Computed values

We ran DFT-PBEsol on tetragonal Zr₄Mn in #87 and found that its mean atomic volume is 19.5 Å³ per atom. We ran DFT-PBEsol on tetragonal ZrTaV₂GeSi in #99 (1/1 superlattice) and found that its mean atomic volume is 15.4 Å³ per atom. We ran DFT-HSE06 on trigonal AgInSeS in #156 (3/3 superlattice) and found that its mean atomic volume is 21.4 Å³ per atom. We ran DFT-HSE06 on CdHgC2N4 in P-3m1 (3 + 3 superlattice) and found that its mean atomic volume is 13.7 Å³ per atom. We ran SevenNet-0 (machine-learned potential) on Ca2Ni3CuGe2 in P3m1 and found that its mean atomic volume is 18.0 Å³ per atom. When chalcopyrite cadmium silicon arsenide is calculated with DFT-r2SCAN, the mean atomic volume is 24.0 Å³ per atom. When tetragonal Ta₅Cu in #123 is calculated with DFT-HSE06, the mean atomic volume is 17.1 Å³ per atom. When cubic barium zirconate in #221 is calculated with DFT-PBEsol, the mean atomic volume is 14.6 Å³ per atom. When it is measured, the volume is 14.73 Å³/atom (diffraction). We ran DFT-r2SCAN on monoclinic AgAlGaS₃Br in #6 (2/2 superlattice) and found that its mean atomic volume is 23.8 Å³ per atom. When hexagonal TiS (titanium monosulfide) in #194 is calculated with DFT (LDA), the mean atomic volume is 13.9 Å³ per atom. In experiments on it, the volume is 15.18 Å³/atom (diffraction). We ran SCAN on tetragonal MgCdTe₂ in #123 and found that its mean atomic volume is 27.1 Å³ per atom. When Mg2Pt2AlGa in P-6m2 (1 + 1 superlattice) is calculated with DFT-r2SCAN, the mean atomic volume is 16.0 Å³ per atom. We ran PET-OMat-S (machine-learned potential) on tetragonal HfTiCo₂Pd₂In₂ in #99 (1/1 superlattice) and found that its mean atomic volume is 16.0 Å³ per atom. When tetragonal Zr₃Cu₂In in #123 is calculated with BEEF-vdW, the mean atomic volume is 19.3 Å³ per atom. When monoclinic TaNbAs₄ in #10 (1/1 superlattice) is calculated with LAK, the mean atomic volume is 18.7 Å³ per atom. We ran DFT-PBEsol on monoclinic Pb₃SnSeSTe₂ in #8 (1/1 superlattice) and found that its mean atomic volume is 29.6 Å³ per atom.